| crystal | space group | case | functional | calculated smallest direct gap [eV] | measured |
|---|---|---|---|---|---|
| rhombohedral ordered Mg0.5Zn0.5O | R-3m | sheared by +3.6% between the [0001] and [11-20] axes | DFT-PBEsol | 2.884 | Mg0.5Zn0.5O (alloy, P63mc): band gap 4.5 eV (film) |